First-principles data

- GdMg2Pt9 in R-3m, no. 166: DFT (PBEsol) V/N 17.3 A^3/atom
- HfSe2SnTe2 in P3m1, no. 156: rev-vdW-DF2 V/N 28.4 A^3/atom
- PtCu3Al4 in Im-3m: HSE06 hybrid DFT V/N 13.5 A^3/atom
- Ba4LiNb3O12 in Im-3m, no. 229: HSE06 hybrid DFT V/N 13.8 A^3/atom; vs lab value: Ba4LiNb3O12 (P63mc): volume 13.91 Å³/atom (diffraction)
- Bi2Sb4SeTe8 in Cm, +2.4% biaxial strain in the (001) plane: rev-vdW-DF2 V/N 33.5 A^3/atom
- A-type Lu2O3 in P-3m1: PET-OMat-S (machine-learned potential) V/N 12.7 A^3/atom; vs lab value: Lu2O3 (I213): volume 14.02 Å³/atom (diffraction)
- MoCoGe in Pnma: r2SCAN meta-GGA V/N 13.2 A^3/atom
- AsW in Cmcm, no. 63, +1.5% isotropic strain within the (001) plane: HSE06 hybrid DFT V/N 15.9 A^3/atom
- Ge2Mn3Pb in P6/mmm, no. 191: DFT (PBEsol) V/N 15.8 A^3/atom
- Pt2Yb in Fd-3m, no. 227: r2SCAN-L V/N 18.5 A^3/atom; vs lab value: volume 16.75 Å³/atom (diffraction)
- PbSn4Te5 in R-3m: PET-MAD-S 1.6 (machine-learned potential) V/N 33.1 A^3/atom
- Bi2Hf3Sb in Cmcm, no. 63: DFT (PBEsol) V/N 23.3 A^3/atom